Simulation summary

Task: estimate the SCAN result for the (110) surface plane of TiPtSi (titanium platinum silicide) (F-43m) (10.4 Å slab).
Answer: calculated lowest direct band-gap energy E_dir 0.195 eV

Q: What does HSE06@PBE give for a neutral H vacancy (VH) in cubic perovskite MgKH3 (40-atom simulation cell)?
A: The calculated largest energy gap near the Fermi level is 2.035 eV, the calculated ε(lowest unoccupied) − ε(highest occupied) is 1.060 eV and the highest spin moment of any atom is 0.034 Bohr magnetons.

Task: estimate the GGA-PBEsol result for In2Ga3AlN6 (Cm).
Answer: average distance from Ga to its 4 nearest neighbors 1.962 Å

In experiments on Ag3SBr (cubic anti-perovskite, Pm-3m), the band gap is 0.97 eV (film, photothermal deflection spectroscopy).
Q: What does LDA give for Ag3SBr (R3)?
A: The calculated largest energy gap near the Fermi level is 0.462 eV and the calculated ε(lowest unoccupied) − ε(highest occupied) is 0.462 eV.

Task: estimate the GGA-PBE result for TaTiO4 (Cmmm).
Answer: net magnetic moment μ 0.12 μ_B/atom

Task: estimate the LDA result for GaAlSbAs (Pm).
Answer: ΔHf -0.23 eV/atom

As measured, In0.5Al0.5P (zincblende random alloy, F-43m) has a smallest direct gap of 2.6 eV (film, low-temperature optical absorption).
Task: estimate the HSE result for CuPt-type In0.5Al0.5P.
Answer: calculated band-gap energy 2.05 eV

Q: What does GGA-PBEsol give for Co2Cu intermetallic (P-3m1)?
A: The V/N is 10.8 A^3/atom.

Task: estimate the LDA result for the (001) surface of B20 MnSi (P213) (6.7 Å film).
Answer: workfunction 4.40 eV

Task: estimate the GGA-PBEsol result for a rock-salt AgCl(001) slab (16.3 Å slab).
Answer: surface energy σ 0.20 J/m^2

Task: estimate the r²SCAN result for Sb substituting for Ti in TiPN3 (Amm2) (1 in 6).
Answer: unit-cell edge length a 2.842 Å, unit-cell parameter b 5.359 Å, lattice constant c 8.452 Å, average distance from the dopant site to its 5 nearest neighbors 2.027 Å and relative change in volume per atom 1.194 %

Q: What does LDA give for substitutional Ta on the Ti site (Ta_Ti) (site 3 of 3) in Ti3VAl2C2 (titanium vanadium aluminum carbide) (P3m1) (1 of 12 replaced) (remark: doubtful: it includes the strain energy of another functional's geometry)?
A: The substitution energy is 0.29 eV.

Q: What does GGA-PBEsol give for substitutional Ga on the Al site (GaAl) (4-fold site) in Al2CTe (R3m) (1 of 32 replaced)?
A: The substitution energy is 0.43 eV.

Q: What does LDA give for Sn substituting for Sc in ScSbO4 (Cmmm) (1 in 4) (remark: doubtful: it includes the strain energy of another functional's geometry)?
A: The substitution energy is 5.74 eV.

Task: estimate the AM05 result for a (0001) film of LiHg3 (about 7 Å thick, with Au for the outermost Hg).
Answer: near-Fermi-level density of states (DOS, window half-width ≈ 0.2 eV) 0.347 states/eV per atom

Q: What does MACE-MPA-0 (machine-learned potential) give for CoCu2 intermetallic (Fm-3m)?
A: The softest optical mode frequency at q = 0 (negative if unstable) is 152.1 cm^-1.

Task: estimate the GGA-PBEsol result for substitutional P on the Ge site (PGe) in ordered Sn0.25Si0.25Ge0.5 (P-4m2) (1 of 16 replaced).
Answer: substitution energy 0.28 eV

Q: What does GGA-PBEsol give for the (100) surface plane of Cu3Al intermetallic (Pmmn) (4.2 Å slab)?
A: The surface energy σ is 1.51 J/m^2.

As measured, bulk CaSnO3 (Pnma) has a band gap of 4.6 eV (powder, diffuse reflectance).
Task: estimate the GGA-PBE result for the (001) surface of CaSnO3 (Pnma) (11.2 Å film).
Answer: calculated band-gap energy 1.43 eV

Q: What does GGA-PBEsol give for LaLuTa2O8 (C2)?
A: The unit-cell edge length a is 7.024 Å, the unit-cell parameter b is 11.06 Å and the lattice constant c is 5.076 Å.

As measured, K4ZnP2 (R-3m) has a = 5.664, c = 26.101 Å (diffraction).
Q: What does GGA-PBEsol give for K4ZnP2 (R-3m)?
A: The unit-cell edge length a is 5.577 Å and the lattice constant c is 25.91 Å.

Task: estimate the GGA-PBE result for ordered Sn0.75Ge0.25O2 (I-42m).
Answer: calculated band-gap energy 0.70 eV

Q: What does GGA-PBE give for AlGa2AsSb2 (Imm2)?
A: The ΔHf is -0.22 eV/atom.

Q: What does HSE give for a two-dimensional (2D) nanosheet of ordered GeSe0.5S0.5?
A: The conduction band minimum below the vacuum level is 3.08 eV.

Task: estimate the WC result for the (001) surface of Na4SnS4 (P-421c) (10.5 Å film).
Answer: ionization potential (IP) 5.72 eV

Measurements on TlI (Cmcm) find an ionisation energy of 5.6 eV (p-type).
Q: What does LDA give for a two-dimensional (2D) nanosheet of yellow TlI (1 layer thick)?
A: The ionization potential (IP) is 5.48 eV.

Q: What does GGA-PBEsol give for TiZr2HfSO7 (C2)?
A: The ΔHf is -3.05 eV/atom.

Q: What does GGA-PBE give for substitutional Al on the Hg site (AlHg) (next to 3 S and 1 Se) in Hg2Cd2S3Se (R3m) (1 of 8 replaced)?
A: The unit-cell edge length a is 4.256 Å, the lattice constant c is 41.54 Å, the average distance from the dopant site to its 4 nearest neighbors is 2.366 Å and the relative change in volume per atom is -0.758 %.

Q: What does GGA-PBE give for the (001) surface plane of AgCuF4 (silver copper fluoride) (P21/c) (5.3 Å slab) (remark: doubtful: it includes the strain energy of another functional's geometry)?
A: The surface energy σ is 0.09 J/m^2.

Q: What does MACE-MPA-0 (machine-learned potential) give for a neutral Y vacancy in YSc4N5 (I4/m) (40-atom cell, from the pure elements)?
A: The ΔEf is 7.27 eV.

Task: estimate the LDA result for MoW2Ge2Si4 (Imm2).
Answer: near-Fermi-level density of states (DOS, window half-width ≈ 0.4 eV) 0.170 states/eV per atom

Task: estimate the GGA-PBE result for spinel In2CdO4 (Fd-3m) (remark: doubtful).
Answer: static k value 11.7